compound  space group  case  theory  result  experimental value
KVS2O8  C2/m  -  DFT-LDA  total magnetic moment per atom 0.2 Bohr magnetons per atom  -
Zn2Mg  #15  biaxially strained by +1.5% in the (001) plane  r2SCAN meta-GGA  cell volume per atom 17 Å³ per atom  unstrained Zn2Mg (P63/mmc): volume = 16.23 Å³/atom (diffraction)